Ba4 Cu1 O6 Zn1 (space group C2/m) by PET-OMat-S (machine-learned potential) => V/N 18.0 Å³/atom
Ba4P2ClBr (space group P2/m) by DFT-PBEsol => V/N 35.0 Å³/atom
Ag1 B2 Cu1 O4 (space group C2) by r²SCAN+rVV10 => V/N 11.2 Å³/atom
Ag1 Ir7 (space group P4/mmm) by r²SCAN+SOC => V/N 14.6 Å³/atom
InAl7As5Sb3 (space group R3m) by PET-OMat-S+D3(BJ) (machine-learned potential) => V/N 25.8 Å³/atom
Al1 B1 N2 (space group Pmc2<sub>1</sub>), -3.6% biaxial strain in the (100) plane by DFT (r2SCAN) => V/N 7.6 Å³/atom
As1 N1 Y2 (space group P4/mmm), at 2.5 GPa by hybrid DFT (HSE06) => V/N 19.4 Å³/atom
Ta2NiIrPt2Zn2 (space group C222) by hybrid DFT (HSE06) => V/N 14.6 Å³/atom
Ge4 Pb1 S2 Sn1 Te4 (space group Cm), -1.5% biaxial strain in the (001) plane by DFT-PBEsol => V/N 25.5 Å³/atom
Te1 Zn1 (space group F-43m) by PET-MAD-S 1.6 (machine-learned potential) => V/N 28.5 Å³/atom [measured: volume 28.22 Å³/atom (diffraction)]
In1 N3 Sc1 Y1 (space group P3m1), -2.25% biaxial strain in the (10-10) plane by DFT (r2SCAN) => V/N 12.5 Å³/atom
ordered Ga<sub>0.25</sub>Al<sub>0.75</sub>N (space group Amm2) by DFT-PBEsol => V/N 10.7 Å³/atom
scrutinyite (PbO<sub>2</sub>), +0.5% uniaxial strain along [100] by hybrid DFT (HSE06) => V/N 13.5 Å³/atom [measured: unstrained PbO2 (Pbcn): volume 13.49 Å³/atom (diffraction)]
C2 Rh1 Y1 (space group Amm2) by MACE-MPA-0 (machine-learned potential) => V/N 13.7 Å³/atom
K2InBr5 (space group C2) by DFT-PBEsol => V/N 39.1 Å³/atom
Co2 La1 Mn1 (space group R-3m) by DFT (r2SCAN) => V/N 19.7 Å³/atom
La2 Mg1 (space group P4/mmm) by hybrid DFT (HSE06) => V/N 34.2 Å³/atom
L12 HfIr<sub>3</sub> by DFT (LDA) => V/N 14.9 Å³/atom [measured: volume 15.13 Å³/atom (diffraction)]
Ge2 Nb1 O8 Y1 (space group I-4m2) by DFT-PBEsol => V/N 11.9 Å³/atom
Ir1 Mg1 Ru1 Ti1 (space group F-43m), -2% biaxial strain in the (111) plane by PET-MAD-S 1.6 (machine-learned potential) => V/N 14.2 Å³/atom
ordered Al<sub>1.5</sub>Ga<sub>0.5</sub>NP (space group Cmm2) by N12 => V/N 14.4 Å³/atom
zinc-blende CdS (space group F-43m), -1% biaxial strain in the (110) plane by Stillinger-Weber (force field) => V/N 24.5 Å³/atom [measured: unstrained CdS (F-43m): volume 24.81 Å³/atom (diffraction)]
rhombohedral Bi2Te3 (space group R-3m) by PET-OMAD-S+D3(BJ) (machine-learned potential) => V/N 31.5 Å³/atom [measured: volume 33.95 Å³/atom (diffraction)]
As6 Cd1 Ge3 Zn2 (space group C2) by optPBE-vdW => V/N 24.9 Å³/atom